{"compound": "Cs₄Sn₄Ge₅", "space_group": "I4mm", "method": "r²SCAN+rVV10", "elastic shear modulus [GPa]": 3, "E-modulus [GPa]": 9}
{"compound": "Li₈PbCd₄Sn₃Te₁₆", "space_group": "Pm", "method": "r²SCAN+rVV10", "density [g/cm^3]": 4.94, "energy relative to competing phases [meV/atom]": 36, "cohesive energy per atom [eV/atom]": 2.87}
{"compound": "SrIrO₄", "space_group": "C2/c", "method": "r2SCAN meta-GGA", "net spin moment [μ_B/atom]": 0.00}
{"compound": "Ga₁₇As₁₅", "space_group": "I4̄3m", "method": "r²SCAN+rVV10", "atomic volume [A^3/atom]": 22.6}
{"compound": "Li2TaAl", "space_group": "F-43m", "method": "r2SCAN meta-GGA", "B_0 [GPa]": 72}
{"compound": "Sr2Pb5Cu2S8", "space_group": "P-1", "method": "r2SCAN meta-GGA", "ionisation energy of a hydrogen-like donor [meV]": 0.4, "hydrogenic donor radius [Å]": 155.9, "ε_static (point-charge screening)": 111.8}
{"compound": "IrP2O6", "space_group": "C2/c", "method": "r²SCAN+rVV10", "elastic shear modulus [GPa]": 29, "E-modulus [GPa]": 74}
{"compound": "LiMoO₂", "space_group": "P1̄", "system": "(001) surface", "method": "r2SCAN meta-GGA", "surface formation energy [J/m2]": 1.13}
{"compound": "Al2CrSe4", "space_group": "C2/m", "method": "r²SCAN+rVV10", "B_0 [GPa]": 36}
{"compound": "Fe7Co8Al", "space_group": "Pm-3m", "method": "r2SCAN meta-GGA", "RMS Fermi velocity v_F,rms [10⁵ m/s]": 7.81, "a-axis plasma frequency [eV]": 5.70, "plasma frequency for light polarized along b [eV]": 5.70, "intraband plasma frequency for c-axis polarisation [eV]": 5.70}
{"compound": "Rb₃CrSe₄", "space_group": "Pnma", "system": "(111) surface", "method": "r²SCAN+rVV10", "surface formation energy [J/m2]": 0.29}
{"compound": "Mg₃Ga₃N₅", "space_group": "R3m", "method": "HSE06 hybrid DFT", "formation enthalpy [eV/atom]": -0.60}
{"compound": "stishovite (silica)", "system": "Li interstitial", "method": "r²SCAN, against HSE06's band edges", "donor transition level below the conduction band minimum [eV]": 1.41, "deepest defect transition level, from the nearer of the VBM and CBM [eV]": 1.41}
{"compound": "indium arsenate", "space_group": "Cmcm", "method": "HSE06 hybrid DFT", "computed E_g [eV]": 3.49}
{"compound": "Ba₂MgS₃", "space_group": "Pnma", "method": "an estimate of Ce³⁺'s light (r²SCAN+U ΔSCF and a learned potential's force constants)", "estimated Stokes shift for trivalent cerium [eV]": 0.15, "est. emission FWHM per band (Ce³⁺ doublet, 300 K) [meV]": 152}
{"compound": "alpha-BaZn₂As₂", "space_group": "Pnma", "method": "the study of doping limits (r²SCAN+rVV10, against HSE06's band edges)", "E_C − E_F at the n-type doping limit [eV]": -0.05, "p-type pinning level E_pin − E_VBM [eV]": -0.96}
{"compound": "CsRhAuGe2", "space_group": "F222", "method": "r2SCAN meta-GGA", "atomic volume [A^3/atom]": 26.2}
{"compound": "PbCdBr₄", "space_group": "P2/c", "system": "(110) surface", "method": "r²SCAN+rVV10", "valence band maximum below the vacuum level [eV]": 6.94}
{"compound": "Mg₂Ti₃O₈", "space_group": "P4₃32", "method": "HSE06 hybrid DFT", "atomic volume [A^3/atom]": 11.4}
{"compound": "lithium dimolybdate", "space_group": "P1̄", "method": "r²SCAN+U+rVV10", "elastic shear modulus [GPa]": 26, "E-modulus [GPa]": 68}
{"compound": "BaZr₆C₃O₆", "space_group": "P3̄1m", "method": "DFT (PBEsol)", "atomic volume [A^3/atom]": 15.3}
{"compound": "PbSi9O20", "space_group": "I-4", "system": "neutral O vacancy", "method": "r2SCAN meta-GGA", "change in total cell magnetization due to one vacancy [μ_B]": 0.00}
{"compound": "Er₃Ni₁₃B₂", "space_group": "P6/mmm", "method": "r2SCAN meta-GGA", "density [g/cm^3]": 9.64, "energy relative to competing phases [meV/atom]": 2, "DOS at the Fermi level [per eV per atom]": 0.50}
{"compound": "LaSc(BO₃)₂", "space_group": "P2₁", "method": "r2SCAN meta-GGA", "atomic volume [A^3/atom]": 11.1}
{"compound": "orthorhombic inverse perovskite Ca₃SiO", "space_group": "Pnma", "method": "r2SCAN meta-GGA", "density [g/cm^3]": 2.63, "energy relative to competing phases [meV/atom]": -26, "cohesive energy per atom [eV/atom]": 4.39}
{"compound": "HfTiN", "space_group": "Cmmm", "system": "dilute O solute", "method": "r2SCAN meta-GGA", "ΔH_sol(O on N site) [eV]": -5.34, "solution energy of O on the N site at saturation [eV]": 0.31, "relaxation volume of O on the N site [Å^3]": -0.2}
{"compound": "Ta49Ni11Si12", "space_group": "P422", "method": "r2SCAN meta-GGA", "formation enthalpy [eV/atom]": -0.45}
{"compound": "BaLa₂NiO₅", "space_group": "I4/mcm", "method": "r2SCAN meta-GGA", "net spin moment [μ_B/atom]": 0.00}
{"compound": "Ga₃Si₆N₁₁", "space_group": "P6̄2m", "method": "r2SCAN meta-GGA", "net spin moment [μ_B/atom]": 0.00}
{"compound": "D022 TaGa₃", "system": "(110) surface", "method": "r2SCAN meta-GGA", "work function φ [eV]": 4.00}
{"compound": "LiSrAs", "space_group": "Pnma", "method": "r²SCAN+rVV10", "atomic volume [A^3/atom]": 22.9, "observed": "volume 23.13 Å³/atom (295 K, diffraction)"}
{"compound": "CdSiSb₂", "space_group": "I4̄2d", "method": "HSE06 hybrid DFT", "computed direct band gap [eV]": 0.88, "computed E_g (with SOC) [eV]": 0.72, "density [g/cm^3]": 5.27, "energy relative to competing phases [meV/atom]": 67}